First-principles data

We ran RPBE on a sheet of GeSb2Se2Te2 and found that its mean electron effective mass is 0.14 m_e.
When GaGe2SbSe5 in P3m1 is calculated with LDA, the formation energy is -0.28 eV/atom.
We ran rigid-ion Morse (force field) on GeSi2O6 in C222 (+1% biaxial strain in the (100) plane) and found that its energy relative to the unstrained cell is 1.789 meV/atom and its mean in-plane stress, positive in tension is 1.928 GPa.
When TiWO5 (titanium tungsten oxide) in Pmc21 is calculated with r²SCAN (remark: doubtful), the hole mass (harmonic mean over directions) is 1.836 m_e.
We ran SCAN on TaAl intermetallic in P4/mmm and found that its volume is 16.3 Å³/atom.
We ran GFN1-xTB (tight binding) on InGa2PAs2 in P3m1 (remark: without LO-TO splitting) and found that its highest zone-center phonon frequency is 332 cm-1.
When Ti4CN3 in Pm-3m (at 7.5 GPa) is calculated with r²SCAN, the lowest optical phonon at the zone centre (negative if imaginary) is 286.1 cm⁻¹.
When Li2MnO2 in P-3m1 (+1.5% uniaxial strain along [0001], other dimensions held) is calculated with PBE+U, the net magnetic moment is 1.00 μB/atom.
When Na3Y3Se5S in Cm is calculated with PBEsol, the lowest optical phonon at the zone centre (negative if imaginary) is 80.52 cm⁻¹, the mean electronic relative permittivity is 6.075 and the long-wavelength refractive index (mean over directions) is 2.465.
We ran optB88-vdW on ordered MoS1.75Se0.25 in P3m1 and found that its hole mass (harmonic mean over directions) is 0.944 m_e.
We ran PBE on Na4AsBr in I4/mmm (-3% biaxial strain in the (001) plane, other dimensions held) (remark: doubtful; without LO-TO splitting) and found that its highest zone-center phonon frequency is 228 cm-1.
We ran GFN1-xTB (tight binding) on Ge7Sn5 in R3 and found that its volume is 27.0 Å³/atom.
We ran PBEsol on ordered InAs0.25Sb0.75 in R3m (on the lattice of Ga4AsSb3) and found that its mean distance to the nearest neighbour is 2.583 Å and its mean distance from the In site to its 4 nearest neighbours is 2.604 Å.
When Mg4Se3S in P-43m is calculated with rev-vdW-DF2, the volume is 26.3 Å³/atom.
We ran PBEsol+D3(BJ) on CuPt-type In0.5Al0.5P (-1.5% biaxial strain in the (0001) plane) and found that its energy relative to the unstrained cell is 5.502 meV/atom and its mean in-plane stress, positive in tension is -2.568 GPa.
We ran GFN1-xTB (tight binding) on fcc Ag and found that its bulk modulus is 112 GPa. In the lab, it shows a bulk modulus of 105 GPa.
When ordered Ga0.5Al0.5P0.375As0.625 in Pm (+0.8% uniaxial strain along [010]) is calculated with r²SCAN, the mean electron effective mass is 0.20 m_e.
We ran HSE06 on tetragonal CsReO4 in I41/amd and found that its theoretical smallest direct gap is 5.486 eV.
We ran PBE on YBiAl2O6 (yttrium bismuth aluminum oxide) in P-3m1 and found that its theoretical smallest direct gap is 2.412 eV.
We ran r2SCAN+D3(BJ) on Ca2P (calcium phosphide) in R-3m and found that its theoretical band gap is 0.00 eV.
When MoSSe in P-6m2 is calculated with GFN1-xTB (tight binding) (remark: doubtful: it relaxed to a cell whose proportions differ from the given one's by over 8%), the volume is 19.0 Å³/atom.
When ordered MgGe0.5Si0.5O3 in R3 (+1% biaxial strain in the (0001) plane) is calculated with rigid-ion Morse (force field), the energy relative to the unstrained cell is 2.882 meV/atom and the mean in-plane stress, positive in tension is 4.736 GPa.
When HfSiC2 in P63mc is calculated with PBE, the hole mass (harmonic mean over directions) is 0.384 m_e.
We ran PBEsol on calcite-type GaBO3 in R-3c and found that its bulk modulus is 202 GPa.
We ran PBE+D3(BJ) on zinc-blende CdS in F-43m (remark: without LO-TO splitting) and found that its highest zone-center phonon frequency is 234 cm-1. In experiments on CdS (F-43m), the highest zone-centre phonon is 246 cm⁻¹ (film, 4.1 nm, 100 K, in situ resonant Raman).
When Pb3Ti2O7 (lead titanium oxide) in I4/mmm is calculated with LAK, the hole mass (harmonic mean over directions) is 0.514 m_e.
We ran PW91 on NbVN2 (niobium vanadium nitride) in P3m1 and found that its density of states within about 0.2 eV of the Fermi level is 0.566 states/eV per atom and its mean Fermi velocity is 2.598 10⁵ m/s.
When SnC7 in P-43m is calculated with PBE (remark: without LO-TO splitting), the highest zone-center phonon frequency is 1149 cm-1.
We ran PBE+U on CuZnVO4 in P4122 and found that its largest spin moment on one atom is 1.100 μB.
We ran PBE+D3(BJ) on PdNb2S3Se3 in Cm (+0.8% uniaxial strain along [010]) and found that its volume is 19.9 Å³/atom.
When Pt8In2P (platinum indium phosphide) in P4/mmm is calculated with PET-OMAD-S (machine-learned potential), the formation energy is -0.43 eV/atom.
When FeGa intermetallic in Pm-3m is calculated with PBEsol (remark: without LO-TO splitting), the highest zone-center phonon frequency is 266 cm-1.